Calculated properties

[PET-MAD-S 1.6 (machine-learned potential)] orthorhombic Sn₂Si₂Ge₃C (Cmm2): volume = 21.2 Å³/atom
[PET-OMat-S (machine-learned potential)] K2MgZnSTe2 (Cm): volume = 31.9 Å³/atom
[PET-OMAD-S (machine-learned potential)] Na2InAlSe2S2 (C2): volume = 25.8 Å³/atom
[DFT-LDA] orthorhombic lithium metastannate (Li₂SnO₃) (Cmmm): volume = 10.3 Å³/atom
[WC] tetragonal AgZn₂BO₄ (I4̄2m): volume = 10.3 Å³/atom
[r2SCAN+D3(BJ)-ATM] trigonal Ga₆Se₅S (P3m1), 6 GPa: volume = 21.3 Å³/atom
[PET-OMAD-S (machine-learned potential)] monoclinic ScGaN₂ (Cm), uniaxially strained by +1% along [010]: volume = 12.4 Å³/atom
[DFT (PBEsol)] monoclinic Y₃LuCo₄ (Cm): volume = 18.9 Å³/atom
[TM] tetragonal ZrAu (P4/nmm): volume = 19.5 Å³/atom
[PET-OMat-S (machine-learned potential)] monoclinic In₃BN₂P₂ (Pm): volume = 17.2 Å³/atom
[r2SCAN+D4] tetragonal BaLa₂ZnS₅ (I4/mcm): volume = 24.1 Å³/atom; vs experimental value: volume 24.20 Å³/atom (diffraction)
[DFT (PBEsol)] trigonal Pb₄Cd₂Se₅Te (P3̄m1), biaxially strained by +1.5% in the (0001) plane: volume = 27.4 Å³/atom